In experiments on TiAu (Pm-3m), the volume is 17.23 Å³/atom (diffraction). With PET-OMat-S (machine-learned potential), we obtain for B19 TiAu a volume per atom of 17.1 A^3/atom.

With PBEsol, we obtain for Sc<sub>6</sub>Bi<sub>2</sub>PS<sub>3</sub> in C2/m, #12 a lowest Γ-point phonon frequency excluding acoustic modes (imaginary reported as negative) of 70.82 1/cm.

Calculations on Th3P4-type Ti3N4 in I-43d with GW (G₀W₀@r²SCAN) yield a calculated direct band gap of 0.863 eV.

With HSE06, we obtain for ZrTiSi in I4/mmm, #139 (ε<sub>biax</sub> = +1.2% in the (001) plane) a lowest Γ-point phonon frequency excluding acoustic modes (imaginary reported as negative) of 140.5 1/cm.